MgZn3O4 [Pm] by HSE06@PBE => theoretical Eg (direct) 3.122 eV [observed: Mg0.25Zn0.75O (alloy, wurtzite, P63mc): band gap 3.8 eV (film, 300 K, optical absorption)]
trigonal Ti2TaSi3C6 [P3m1] by PET-OMat-S (machine-learned potential) => bulk elastic modulus 178 GPa
A15 Ti3Sb by revTPSS => near-Fermi-level density of states (DOS, window half-width ≈ 0.2 eV) 1.664 states/eV per atom
monoclinic GaB5N3P3 [Cm] by r2SCAN => atomic volume 9.9 Å³/atom